Computed values

At the Boltzmann equation in PET-MAD, on a structure that the potential relaxed and DFT didn't level, tetragonal Ag₂MgSnTe₄ (I4̄) (temperature: 300) shows a share of the lattice thermal conductivity that is tunnelling between modes at 300 K by the Boltzmann equation in a learned potential of 5.31 %, a share of the heat-carrying phonons' scattering that is by four-phonon collisions at 300 K by the Boltzmann equation in a learned potential of 23.3 %, a free path beyond which half of the heat is carried at 300 K by the Boltzmann equation in a learned potential of 68.1 nm, a lattice thermal conductivity along a at 300 K by the Boltzmann equation in a learned potential of 1.34 W/(m K), a lattice thermal conductivity along b at 300 K by the Boltzmann equation in a learned potential of 1.34 W/(m K) and a lattice thermal conductivity along c at 300 K by the Boltzmann equation in a learned potential of 1.28 W/(m K).
According to r2SCAN+U, AlWO4 (Pmn21) has a shear modulus of 76 GPa and a Young's modulus of 192 GPa.
According to r2SCAN, the (100) facet of tetragonal Mg₂InGa₄ (I4/mmm) has a work function of 3.71 eV.
According to r2SCAN, the (101) facet of tetragonal YSiF (P4/nmm) has a surface energy of 0.60 J/m2.
At the r2SCAN level, the (101) facet of tetragonal SrAg₂Si₂ (I4/mmm) shows a surface energy of 1.00 J/m2.
According to Boltzmann equation in r2SCAN+U, La2NiO4 (P42/ncm) (remark: without scattering by spins) has a ratio of the lattice thermal conductivity in r2SCAN+U at 300 K in the best direction to that in the worst of 1, a lattice thermal conductivity in r2SCAN+U at 300 K in the worst direction of 2.76 W/(m K) and a mean lattice thermal conductivity at 300 K by the Boltzmann equation in r2SCAN+U of 2.81 W/(m K).
At the r2SCAN level, orthorhombic Ca₅PtAu₂ (Pbam) shows a width of the clear window above the lowest plasmon of 0.00 eV, a width of the hyperbolic range of photon energy of 0.00 eV, a chroma C* of 5, a lightness L* of 85, a redness a* of 0.00 and a yellowness b* of 5.
Experiment gives Hf (P63/mmc) a volume of 22.35 Å³/atom (diffraction). According to r2SCAN, hcp hafnium (P6₃/mmc) has a volume of 22.3 Å³/atom.